DFT results

HSE predicts that tetragonal Ca2Cs2AsSb (P4mm, tetragonal) (constrained to the Cs2Sr2AsSb lattice) has a me* of 0.22 mₑ.
TASK predicts that triclinic C2H6N10O2 (P-1, triclinic) (under biaxial strain of -1% in the (001) plane) (remark: doubtful) has a harmonic mean of the directional hole effective masses of 5.476 mₑ.
TASK gives rhombohedral Bi2BaO4 (R-3m, rhombohedral) a me* of 1.88 mₑ.
LDA predicts that Re2GaC (P63/mmc) (remark: doubtful: it includes the strain energy of another functional's geometry) has an E_form of 0.3 eV atom⁻¹.
GGA-PBEsol predicts that cubic InNiPtMg (F-43m, cubic) (pressurized to 6 GPa) has an electronic density of states near the Fermi level (within about 0.2 eV) of 0.489 states/eV per atom and an average electron speed at the Fermi level of 6.892 10⁵ m/s.
MACE-MPA-0 (machine-learned potential) predicts that tetragonal NiPd4Ru4 (I4/mmm, tetragonal) (+3% [001] uniaxial strain) has a cell volume per atom of 14 Å^3/atom.
LDA (VWN) predicts that Ni3Co4Al (P4/mmm) has a magnetic moment of 0.9 μB/atom.
GFN1-xTB (tight binding) gives 3C-silicon carbide (under biaxial strain of -1% in the (111) plane) a cell volume per atom of 11 Å^3/atom. When unstrained SiC (F-43m) is measured, the volume is 10.35 Å³/atom (diffraction).
MACE-MPA-0 (machine-learned potential) gives cubic GaRhLi2 (F-43m, cubic) (under biaxial strain of -2.4% in the (001) plane) an energy difference ΔE with respect to the unstrained lattice of 4.084 meV/atom and a ⟨σ∥⟩ (tension positive) of -1.909 GPa.
HSE predicts that Cs2NiF5 (P4/mmm) has an E_form of -2.5 eV atom⁻¹.
HSE12 predicts that CaBiAsO6 (P312) has a calculated energy gap of 3.9 eV.
r2SCAN-L gives orthorhombic Ga3Li (Cmmm, orthorhombic) (constrained to the ZnGa3 lattice) an electronic density of states near the Fermi level (within about 0.2 eV) of 0.334 states/eV per atom and an average electron speed at the Fermi level of 11.65 10⁵ m/s.